compound & space group & system & lab value & theory & remark & result \\
\hline
Ni$_{2}$GeS$_{4}$ & Fd-3m & - & - & PBEsol+SOC & - & density of states N(E) averaged over approximately E$_{F}$ ± 0.4 eV 0.683 states/eV per atom \\
SnSe & P6$_{3}$/mmc & on the lattice of SnS & - & r²SCAN & - & density of states N(E) averaged over approximately E$_{F}$ ± 0.2 eV 0.200 states/eV per atom; Fermi velocity averaged over the Fermi surface 7.267 10⁵ m/s \\
Sr$_{2}$NiH$_{4}$ & I4/mmm & - & - & GGA-PBEsol & - & elastic constant C$_{33}$ 78.74 GPa; elastic constant C$_{44}$ 16.37 GPa; ν$_{H}$ 0.252; longitudinal sound speed in the polycrystalline material 4.129 km s⁻¹; speed of sound (shear waves, polycrystal) 2.377 km s⁻¹; Θ$_{D}$ (elastic) 328.0 K \\
CrMnAl$_{2}$ & P4/mmm & - & - & PBEsol+SOC & - & net magnetic moment μ 0.79 μ_B/atom \\
Au$_{8}$InSn$_{2}$ & C2/m & -2.25% biaxial strain in the (001) plane & - & GGA-PBEsol & - & lattice constant a 14.89 Å; unit cell dimension b 4.042 Å; c-axis length 6.932 Å; theoretical density 15.67 g cm⁻³; average nearest-neighbor distance ⟨d$_{NN}$⟩ 2.853 Å; d$_{min}$(Au–first shell) 2.828 Å \\
Hf$_{3}$NbCN$_{3}$ & Amm2 & - & - & GGA-PBEsol & without LO-TO splitting & ω$_{max}$(Γ) 658 1/cm \\
C$_{52}$H$_{32}$N$_{6}$ & P-1 & at 0.5 GPa & C52H32N6 (P-1): a = 8.654, b = 8.868, c = 14.316 Å (single crystal, 295 K, single-crystal X-ray diffraction, on the paper's own axes) & HSE06+D3 & - & lattice constant a 8.310 Å; unit cell dimension b 8.586 Å; c-axis length 14.35 Å; theoretical density 1.379 g cm⁻³; average nearest-neighbor distance ⟨d$_{NN}$⟩ 1.162 Å; d$_{min}$(C–first shell) 1.078 Å \\
MnSbS$_{2}$Br & C2/m & -3% biaxial strain in the (001) plane, other dimensions held & - & LDA & - & largest atomic spin magnetic moment 4.602 μB; energy difference ΔE with respect to the unstrained lattice 17.74 meV/atom; average in-plane normal stress (+ tensile, − compressive) -4.766 GPa \\
W$_{3}$OsS$_{4}$ & P-1 & - & - & HSE12s & - & calculated band gap E$_{g}$ 0.00 eV \\
orthorhombic InVO$_{4}$ & - & at 10 GPa & - & DSH & - & calculated band gap E$_{g}$ 6.32 eV \\
MgHg3S4 & R3m & +2% uniaxial strain along [1-100] & - & HSE & - & calculated smallest direct gap 0.913 eV; energy difference ΔE with respect to the unstrained lattice 1.643 meV/atom; uniaxial tensile stress (negative in compression) 1.081 GPa \\
Pb$_{3}$SeO$_{6}$ & R-3 & on the lattice of Ba3SeO6 & - & SCAN+rVV10 & - & CBM effective mass 0.45 m_0 \\
Be2Ag4SiGeSe8 & Amm2 & - & - & r²SCAN & doubtful & hole effective mass (harmonic mean over directions) 0.269 m_0 \\
Li$_{2}$Y$_{2}$SiS$_{6}$ & Cc & - & - & GGA-PBEsol & doubtful & hole effective mass (harmonic mean over directions) 2.503 m_0 \\
PdAu4 & Immm & - & - & BEEF-vdW & - & formation enthalpy -0.06 eV/atom \\
MgPb$_{4}$S$_{5}$ & R-3m & - & - & PET-MAD-S 1.6 (machine-learned potential) & - & average volume per atom 24.9 Å³ per atom \\